Simulation summary

Au2P [Fd-3m]
functional: PET-OMat-S (machine-learned potential)
volume: 19.2 Å^3/atom

NiAs-type MoN [P63/mmc]
functional: RPBE
volume: 10.2 Å^3/atom
expt.: MoN (P63mc): volume = 10.01 Å³/atom (diffraction)

PtSi5C5Sn [P3m1]
functional: DFT-PBEsol
volume: 12.3 Å^3/atom

AgTl [P4/mmm]
functional: DFT (LDA)
volume: 20.7 Å^3/atom

ordered Hf0.5Ti0.5Te2 [Pc]
functional: PET-MAD-S 1.6 (machine-learned potential)
volume: 27.7 Å^3/atom

15R-SiC [R3m], +0.75% biaxial strain in the (0001) plane
functional: Tersoff (force field)
volume: 10.5 Å^3/atom
expt.: unstrained SiC (P3m1): volume = 10.34 Å³/atom (diffraction)

Si6O [P-31m]
functional: DFT (LDA)
volume: 13.4 Å^3/atom

A-La2O3, +0.8% biaxial strain in the (0001) plane
functional: DFT-PBEsol
volume: 16.0 Å^3/atom
expt.: unstrained La2O3 (Ia-3): volume = 18.62 Å³/atom (diffraction)

HfNb2TiO8 [Cmm2], -3% uniaxial strain along [001]
functional: DFT-PBEsol
volume: 11.5 Å^3/atom

α-quartz SiO2, at 20 GPa
functional: DFT-PBE
volume: 9.9 Å^3/atom
expt.: SiO2 (P3221) at ambient pressure: volume = 12.55 Å³/atom (diffraction)

ordered MoS0.5Se1.5 [P-3m1]
functional: PBE+D3(BJ)
volume: 19.1 Å^3/atom

ordered Cd0.5Hg0.5Se [P-4m2], -0.5% biaxial strain in the (001) plane
functional: WC
volume: 29.2 Å^3/atom